Within PBEsol, chalcopyrite ZnSiAs2 ((100) biaxial strain, ε = -3%) (remark: doubtful) is found to have a static dielectric constant ε_0 of 14.

the barium selenide BaSe (Fm-3m) (in the unit cell of BaTe) was studied in PBE, where its static dielectric constant ε_0 equals 29.

the strontium aluminum tantalum oxide Sr2AlTaO6 (R-3) was studied in PBEsol, where its static dielectric constant ε_0 equals 25. When Sr(Al0.5Ta0.5)O3 (alloy, cubic, ordered, Fm-3m) is measured, the static permittivity is 11.78.

rutile-type CaBr2 ([110] axis strained uniaxially by +2%) was studied in PBEsol, where its static dielectric constant ε_0 equals 8.

Within PBEsol, the strontium cadmium fluoride SrCdF4 (R-3m) (pressure: 4 GPa) is found to have a static dielectric constant ε_0 of 7.

Within PBEsol, zinc-blende AlP is found to have a static dielectric constant ε_0 of 11. When it is measured, the static permittivity is 9.8 (zincblende, 298 K).

Within PBEsol, Ga2Al2P3As (Pm) (remark: doubtful) is found to have a static dielectric constant ε_0 of 12.

B6N5P (R3) ((0001) biaxial strain, ε = -3.6%) was studied in PBEsol, where its static dielectric constant ε_0 equals 8.

Within PBE, the scandium gallium nitride Sc4GaN5 (C2/m) is found to have a static dielectric constant ε_0 of 63.

InGa5P5As (P3m1) ([0001] axis strained uniaxially by -1%) was studied in PBE (remark: doubtful), where its static dielectric constant ε_0 equals 14.

Mg2SSe (P3m1) was studied in PBE, where its static dielectric constant ε_0 equals 7.

Within PBEsol, h-MgO (P63/mmc) is found to have a static dielectric constant ε_0 of 7. Experiment gives MgO (Fm-3m) a static permittivity of 9.65 (298 K, dielectric measurement).